Calculated properties

formula, space group, system, measured, functional, remark, highest phonon wavenumber at q = 0 (without LO–TO splitting) [cm^-1]
intermetallic WMoRhPt, Pmmm, -, -, MACE-MPA-0 (machine-learned potential), without LO-TO splitting, 176
lanthanum gold silicide La₂AuSi, Pmmm, -, -, HSE, without LO-TO splitting, 222
TaV3CN3, P4mm, -, -, GGA-PBEsol, without LO-TO splitting, 708
titanium niobium silicide Ti₂NbSi₂, P4/mbm, "+3% uniaxial deformation along [110], cell otherwise fixed", -, HSE, without LO-TO splitting, 461
SnSe2, I-42d, -4.5% uniaxial strain along [110], -, GAM, without LO-TO splitting, 222
Hg3NCl3, Pm, -, -, PET-OMat-S (machine-learned potential), without LO-TO splitting, 517
SO2, P1, at 0.5 GPa, SO2 (Aea2) at ambient pressure: highest zone-centre phonon = 1322 cm⁻¹ (infrared absorption), rVV10, without LO-TO splitting, 1213
intermetallic LaYHgZn, F-43m, -, -, r²SCAN, without LO-TO splitting, 125
sodium strontium indium fluoride NaSrInF₆, P312, lattice fixed to that of NaSrGaF₆, -, PET-MAD-S 1.6 (machine-learned potential), without LO-TO splitting, 538
Al2Se2ClBr, Cm, -, -, r2SCAN+D3(BJ), without LO-TO splitting, 550
ZrZnGa2, P4/mmm, -, -, BEEF-vdW, without LO-TO splitting, 232
L12 TaIr₃, -, pressure: 4 GPa, -, HSE, without LO-TO splitting, 193